First-principles data

compound, space group, system, functional, remark, result, expt.
CdMg4S3Te2, Imm2, -, r2SCAN, -, electron effective mass m* 0.26 mₑ, -
TlCuO2, P63/mmc, -, OFR2, -, calculated VBM–CBM gap 0.0 eV, -
Pb5SnS3Te3, P3m1, uniaxial [0001] strain of +1.2%, B3LYP, -, calculated VBM–CBM gap 1.1 eV, -
C4H10Cl2N10Zn, C2/c, -, HSE06, -, calculated minimum direct energy gap 5.743 eV, -
Ni, R-3m, -, PBEsol+SOC, -, D(E) averaged from about 0.2 eV below to about 0.2 eV above EF 1.783 states/eV per atom; max. atomic spin moment ms 0.635 Bohr magnetons; magnitude of the largest atomic orbital magnetic moment 0.046 Bohr magnetons, "Ni (Fm-3m): ordered moment = 0.62 μB (for Ni, neutron scattering)"
MnPt4Ni3, I4/mmm, -, PBEsol, -, atomic volume 13 Å³/atom, -
Tl2NiSnTe4, I-42m, -, r2SCAN, -, mass per unit volume 7.014 g cm⁻³; mean nearest-neighbor separation 2.862 Å; unit-cell parameter a 8.507 Å; cell parameter along the c axis 7.175 Å; average distance from the Ni site to its 4 nearest neighbors 2.592 Å, -
Co4NiPd3, R-3m, -, EAM (force field), -, minimum optical phonon frequency ω_min at the Γ point (imaginary modes negative) 87.79 cm-1, -
Ca2Co3Au, R-3m, -, HSEsol, -, atomic volume 18 Å³/atom, -
C2P2O6S2, C2/c, at a pressure of 6 GPa, rVV10, -, minimum optical phonon frequency ω_min at the Γ point (imaginary modes negative) 34.78 cm-1, -
Li2SrO2, P-3m1, -, RPA@r²SCAN, doubtful: it includes the strain energy of another functional's geometry, ΔEf -2.4 eV/atom, -
Ni7Mg, Fm-3m, ε_biax = +0.5% in the (001) plane, PBEsol, -, "D(E) averaged from about 0.2 eV below to about 0.2 eV above EF 1.269 states/eV per atom; spin polarization near EF -63.42 %; max. atomic spin moment ms 0.443 Bohr magnetons; MAE (positive for easy axis) 0.002 meV atom⁻¹; volumetric magnetocrystalline anisotropy Kmc (positive for easy axis, negative for easy plane) 0.036 MJ/m³; element-resolved orbital moment for the most magnetic element 0.033 Bohr magnetons", -
Mg2In2O5, P63/mmc, -, vdW-DF2, -, calculated VBM–CBM gap 1.6 eV, -
HfZrIr6B, F-43m, -1.5% biaxial strain in the (001) plane, r2SCAN, -, mass per unit volume 18.48 g cm⁻³; mean nearest-neighbor separation 2.232 Å; shortest Hf–neighbor distance in the first coordination shell 2.810 Å; longest Hf–X distance (X = first-shell neighbor) 2.849 Å; εzz (z normal to the (001) plane) 1.188 %, -
bridgmanite (magnesium metasilicate), -, -, r2SCAN, -, ΔEf -2.9 eV/atom, "formation enthalpy = -1445.1 kJ/mol (perovskite (orthorhombic), 298 K)"
CoPt5Cu4, P4/mmm, -, r2SCAN, -, atomic volume 13 Å³/atom, -